[rSCAN] CaBrCl (P2/m, No. 10): average electron effective mass = 0.65 m_e
[PW91] InGa2AlO6 (Cm), at 6 GPa: average electron effective mass = 0.24 m_e
[DFT-r2SCAN] L12 Zn3Mn (remark: not the ground state; doubtful): mean atomic volume = 13.8 Å^3/atom; vs measured: volume = 14.38 Å³/atom (diffraction)
[HSE06@PBE] YInGa2O6 (R32): computed smallest direct gap = 3.539 eV
[DFT (LDA)] Pt2SSeTe2 (Pm), -1% biaxial strain in the (001) plane: density of states N(E) averaged over approximately EF ± 0.2 eV = 0.332 states/eV per atom
[GFN1-xTB (tight binding)] zinc-blende BP (F-43m), -1.2% biaxial strain in the (110) plane: E_strain = 4.356 meV per atom, average in-plane stress (tensile positive) = -4.963 GPa
[HSE06@PBE] yttrium indium nitride YInN2 (P-3m1, No. 164), at 4 GPa: computed band gap = 1.91 eV
[DFT-PBE] ordered Ga0.5Al0.5N (P3m1, No. 156), under biaxial strain of -1.5% in the (0001) plane: computed smallest direct gap = 2.475 eV
[DFT-PBEsol] Ag-Cu-Sn compound Ag3Cu3Sn2 (Pmm2, No. 25): a-axis length = 4.490 angstrom, cell length b = 5.801 angstrom, lattice parameter c = 4.957 angstrom, density ρ = 9.667 g/cm^3, average nearest-neighbor distance = 2.732 angstrom, shortest Sn nearest-neighbour distance = 2.708 angstrom
[PET-OMAD-S (machine-learned potential)] gallium vanadium carbide GaVC2 (Cm, No. 8): B0 = 170 GPa
[DFT-PBEsol] yttrium hydride YH3 (Fm-3m, No. 225): mean atomic volume = 8.3 Å^3/atom; vs measured: YH3 (P-3c1): volume = 9.57 Å³/atom (diffraction)
[DFT-PBEsol] cubic InAs (F-43m, No. 216), under biaxial strain of -4.5% in the (001) plane, other dimensions fixed: E_strain = 49.19 meV per atom, average in-plane stress (tensile positive) = -6.847 GPa
[DFT-PBE] Fe-Co-Cu compound Fe3Co2Cu7 (P-4m2, No. 115), at 8 GPa: density of states N(E) averaged over approximately EF ± 0.4 eV = 0.864 states/eV per atom, spin polarization near EF = -61.49 %, largest on-site spin moment = 2.584 μB
[PW91] PtAl2 (P4/mmm): density of states N(E) averaged over approximately EF ± 0.2 eV = 0.416 states/eV per atom, mean magnitude of the group velocity on the Fermi surface = 8.107 10⁵ m/s
[MACE-MPA-0 (machine-learned potential)] ruthenium palladium germanide RuPdGe2 (P21, No. 4), under biaxial strain of +2.4% in the (001) plane: mean atomic volume = 15.3 Å^3/atom
[DFT-PBE] molybdenum rhenium sulfide MoReS6 (P4/m, No. 83) (remark: without LO-TO splitting): top zone-centre optical mode = 451 cm-1